Crystal  Space group  System  expt.  Method  Average volume per atom [Å3/atom]
Zn2SSe  Ima2  -  -  Stillinger-Weber (force field)  21.5
Ba2ZrTiO6  P4mm, No. 99  starting from the P4mm structure  -  GGA-PBE  14.3
zinc-blende SnC  -  -  -  optB88-vdW  17.0
Co4FePt3  I4/mmm  -  -  GGA-PBE  13.1
Li2TaSbO6  R3, No. 146  -  -  GGA-PBE  10.7
MgZn2O3  Cmc21  -  -  rigid-ion Morse (force field)  11.8
Ga4SeTe5  R-3m, No. 166  -  -  rev-vdW-DF2  25.9
WMo3S6Te2  Imm2, No. 44  +3% equibiaxial strain in (010)  -  PET-OMAD-S+D3(BJ) (machine-learned potential)  19.0
Ru2Rh3Co3  P3m1, No. 156  +2% equibiaxial strain in (0001)  -  PET-OMat-S (machine-learned potential)  13.4
CoNi4Cu5  P-6m2  +3% biaxial strain in the (0001) plane  -  EAM (force field)  12.0
SnSTe  P-3m1  -  -  PBE+D3(BJ)  26.7
tausonite (SrTiO3)  -  ε_[111] = -1.5%, uniaxial  unstrained SrTiO3 (Pm-3m): volume = 11.91 Å³/atom (diffraction)  DFT-LDA  11.4